Simulation summary

Measurements on MgAl2(AsO4)2(OH)2·8H2O (P-1) find a volume of 8.80 Å³/atom (diffraction). According to r²SCAN, maghrebite (MgAl$_2$(AsO$_4$)$_2$(OH)$_2$·8H$_2$O) has a volume of 8.5 Å³/atom.

According to r²SCAN, tetragonal Ag$_3$Au in I4/mmm has a volume of 17.3 Å³/atom.

At the r²SCAN level, Rb3Cm(PO4)2 in P-3m1 shows a volume of 16.9 Å³/atom.

At the r²SCAN level, tetragonal Ac$_2$Au$_3$Al$_4$Ge in P$\bar{4}$m2 shows a volume of 21.7 Å³/atom.

According to r²SCAN, monoclinic Li$_2$MgIrO$_4$ in P2/m has a volume of 9.3 Å³/atom.

According to r2SCAN+U, tetragonal BaMg$_{30}$NiO$_{32}$ in P4/mmm has a volume of 9.7 Å³/atom.

According to r2SCAN+rVV10, monoclinic Cs$_2$Sc$_2$HfSe$_6$ in C2/m has a volume of 30.3 Å³/atom.

At the r2SCAN+rVV10 level, triclinic KPu$_2$Br$_8$ in P$\bar{1}$ shows a volume of 34.9 Å³/atom.

According to r2SCAN+U, 4H-BaMnO$_2$ has a volume of 17.2 Å³/atom.

At the r²SCAN level, monoclinic IrPt$_2$Ge$_4$ in C2/m shows a volume of 17.0 Å³/atom.

At the r²SCAN level, tetragonal La$_2$Rh$_4$PtSb$_3$ in P$\bar{4}$m2 shows a volume of 20.9 Å³/atom.

In experiments on SrPtSn (Pnma), the volume is 23.97 Å³/atom (diffraction). At the r²SCAN level, orthorhombic SrPtSn in Pnma shows a volume of 24.4 Å³/atom.